DFT results

According to r2SCAN+rVV10, orthorhombic W₂Co₂CuAl₃ (space group #47) ((100) in-plane biaxial strain of +0.75%) has an electronic DOS in a window of about ±0.2 eV centered on the Fermi energy of 0.774 states/eV per atom.
According to LAK, tetragonal EuGaAl₃ (space group #119) ((001) in-plane biaxial strain of +2%) has a largest on-site spin moment of 6.411 Bohr magnetons.
According to PBE, luzonite Ga₀.₇₅Al₀.₂₅As (space group #215) has a mean atomic volume of 23.9 Å³ per atom.
At the r2SCAN level, orthorhombic NbW₃C₂N₂ (space group #25) ((001) in-plane biaxial strain of -2%) shows a first-shell C bond distance (max.) of 2.213 Å and a (001) out-of-plane strain of 1.141 %.
According to r2SCAN, an ultrathin sheet of ordered W₀.₂₅Mo₀.₇₅O₃ (uniaxial strain of +1% in the sheet plane, transverse to the shortest primitive vector) has a strain energy of 0.899 meV per atom and a σ_2D (uniaxial, tensile positive) of 1.978 N/m.
According to PBEsol, rhombohedral ordered CdSe₀.₅Te₀.₅ (space group #160) (remark: doubtful: the gap is so narrow that the bands may be crossed or inverted) has a computed direct band gap of 0.021 eV.
According to HSE06@PBE, rhombohedral In₆WO₁₂ (space group #148) (uniaxial strain ∥ [11̄00]: -1%) has a computed direct band gap of 3.662 eV.
At the GFN1-xTB (tight binding) level, monoclinic IrNi₇Si₈ (space group #8) (at 6 GPa) (remark: doubtful: it relaxed to a cell whose proportions differ from the given one's by over 8%) shows a mean atomic volume of 13.3 Å³ per atom.
At the PBE level, hexagonal Y₃CF₅ (space group #189) shows a m_e* of 0.59 m0.
At the PBE level, cubic hafnium orthosilicate (space group #216) ((001) in-plane biaxial strain of -0.8%) shows a strain energy of 0.754 meV per atom and an average in-plane stress (tensile positive) of -0.603 GPa.
According to PET-MAD-S 1.6 (machine-learned potential), tetragonal BaTiO3 (space group P4mm) (-1.2% biaxial strain in the (001) plane) has a strain energy of 3.225 meV per atom and an average in-plane stress (tensile positive) of -3.291 GPa.
At the r2SCAN level, an ultrathin sheet of Ca₂CuO₂Br₂ (strained +0.8% along both in-plane axes) (remark: without LO-TO splitting) shows a highest phonon wavenumber at q = 0 (without LO–TO splitting) of 595 cm-1.
At the PBE0@PBE level, orthorhombic Ga₆P₅As (space group #21) shows a computed E_g of 2.79 eV.
At the PBEsol level, trigonal Sn₃SSeTe (space group #156) shows a single-crystal elastic constant C44 of 51.04 GPa, a Poisson's ratio (Hill) of 0.256, a polycrystalline P-wave velocity of 3.965 km/s, a transverse sound velocity v_t of the polycrystalline aggregate of 2.271 km/s and a Debye temperature from elastic constants of 250.8 K.
In the lab, VN (Fm-3m) shows a Debye temperature of 420 K (B1, calorimetric, computed per mole of metal atoms only, low-temperature specific heat). In the lab, VN (Fm-3m) shows a C44 of 133 GPa (film, line-focus acoustic microscopy) and a Poisson's ratio of 0.256 (film, VRH average of measured elastic constants). According to PBEsol, rock-salt vanadium mononitride (space group #225) has a single-crystal elastic constant C44 of 135.2 GPa, a Poisson's ratio (Hill) of 0.281, a polycrystalline P-wave velocity of 9.548 km/s, a transverse sound velocity v_t of the polycrystalline aggregate of 5.269 km/s and a Debye temperature from elastic constants of 857.8 K.
According to r2SCAN+rVV10, orthorhombic Rb₂NiTe₂ (space group #71) (uniaxial strain ∥ [010]: +2%) has a mean atomic volume of 33.4 Å³ per atom.
At the HSE06@PBE level, orthorhombic LaYO3 (space group Pnma) (remark: doubtful: the result may have an error that comes from the set-up or the analysis) shows a computed E_g of 7.11 eV.
According to PET-MAD-S 1.6+D3(BJ) (machine-learned potential), monoclinic ordered Hf₀.₅Ti₀.₅O₂ (space group #11) (at 6 GPa) has a mean atomic volume of 10.3 Å³ per atom.
At the MACE-MPA-0 (machine-learned potential) level, Ga4AlBAs6 (space group Cm) shows a ΔE_f of -0.22 eV/atom.
According to PET-OMAD-S (machine-learned potential), Hg3ZnTe4 (space group P-4m2) (-1.2% biaxial strain in the (001) plane) has a strain energy of 1.209 meV per atom and an average in-plane stress (tensile positive) of -0.477 GPa.
According to PBEsol, monoclinic ordered NiGe₀.₆₂₅Si₀.₃₇₅ (space group #6) has a computed E_g of 0.00 eV.
According to HSE06@PBE, a sheet of ZrSnN2Cl2 (-2% biaxial strain in its plane) has an electron affinity of 5.02 eV.
At the PBE level, rhombohedral ScBi₂AlO₆ (space group #146) shows a m_e* of 0.99 m0.
At the PBE+D3(BJ)-ATM level, NaNbO3 (space group Pm-3m) shows a transverse sound velocity v_t of the polycrystalline aggregate of 4.909 km/s and a Debye temperature from elastic constants of 701.9 K.